{"compound": "RbRuF6", "space_group": "R-3m", "method": "r²SCAN", "V/N [A^3/atom]": 16.0}
{"compound": "C3H5N5", "space_group": "P2_1/c", "system": "at 2 GPa", "experimental value": "C3H5N5 (P21/c) at ambient pressure: volume 9.31 Å³/atom (295 K, diffraction)", "method": "PET-OMat-S+D3(BJ) (machine-learned potential)", "V/N [A^3/atom]": 8.0}
{"compound": "CdHgS2", "space_group": "Pna21", "system": "+0.75% biaxial strain in the (001) plane", "method": "PET-OMat-S (machine-learned potential)", "V/N [A^3/atom]": 26.8}
{"compound": "C12Cl8N4S2", "space_group": "C2/m", "method": "r²SCAN+rVV10", "V/N [A^3/atom]": 16.4}
{"compound": "Ba2Zn2PAsO", "space_group": "Cm", "method": "r²SCAN", "V/N [A^3/atom]": 22.2}
{"compound": "Au8Ni", "space_group": "I4/mmm", "system": "+1% uniaxial strain along [100]", "method": "PET-OMat-S (machine-learned potential)", "V/N [A^3/atom]": 17.2}
{"compound": "CGe3PbSi3", "space_group": "P3m1", "method": "GFN1-xTB (tight binding)", "V/N [A^3/atom]": 21.6}
{"compound": "HgMg2S4Zn", "space_group": "R3m", "system": "R3m order with 20% unlike pairs", "method": "HSE06", "V/N [A^3/atom]": 22.8}
{"compound": "C18H14O2Se2", "space_group": "P-1", "system": "+0.75% biaxial strain in the (010) plane", "method": "rVV10", "V/N [A^3/atom]": 10.8}
{"compound": "As4Ga4HgS", "space_group": "R3m", "method": "r²SCAN", "V/N [A^3/atom]": 23.3}
{"compound": "B12Zr", "space_group": "Fm-3m", "experimental value": "volume 7.81 Å³/atom (140 K, diffraction)", "method": "PBEsol", "V/N [A^3/atom]": 7.7}
{"compound": "Au2SnSb", "space_group": "P4/mmm", "system": "-1.6% uniaxial strain along [110]", "method": "revTPSS", "V/N [A^3/atom]": 22.4}
{"compound": "B2NbV", "space_group": "P2_1/m", "system": "P21/m order with 40% unlike pairs", "method": "r²SCAN", "V/N [A^3/atom]": 10.3}
{"compound": "RuTa4", "space_group": "I4/m", "method": "PET-OMat-S (machine-learned potential)", "V/N [A^3/atom]": 17.3}
{"compound": "Co2CuAl4", "space_group": "I4/mmm", "method": "r²SCAN", "V/N [A^3/atom]": 13.3}
{"compound": "C6H4F4Br2Bi2", "space_group": "P-1", "method": "r²SCAN+D3(BJ)-ATM", "V/N [A^3/atom]": 17.7}
{"compound": "Co4Cr3Fe", "space_group": "Pmm2", "method": "r²SCAN", "V/N [A^3/atom]": 10.3}
{"compound": "O3SiSn", "space_group": "R3m", "method": "r²SCAN", "V/N [A^3/atom]": 10.2}
{"compound": "CuAuInAlTe4", "space_group": "I-4", "system": "-1.6% biaxial strain in the (110) plane", "method": "HISS", "V/N [A^3/atom]": 29.3}
{"compound": "AgNi3Sn3", "space_group": "Cm", "method": "PBEsol", "V/N [A^3/atom]": 16.8}
{"compound": "ClF6Na", "space_group": "R-3", "method": "r²SCAN", "V/N [A^3/atom]": 12.2}
{"compound": "Pb4CdS5", "space_group": "Immm", "method": "PBEsol", "V/N [A^3/atom]": 24.5}
{"compound": "InLa2O2", "space_group": "I4/mmm", "system": "+1.6% biaxial strain in the (001) plane", "method": "PBEsol", "V/N [A^3/atom]": 23.2}
{"compound": "ScSi2", "space_group": "Fm-3m", "experimental value": "ScSi2 (P6/mmm): volume 14.97 Å³/atom (diffraction)", "method": "PET-OMat-S (machine-learned potential)", "V/N [A^3/atom]": 20.3}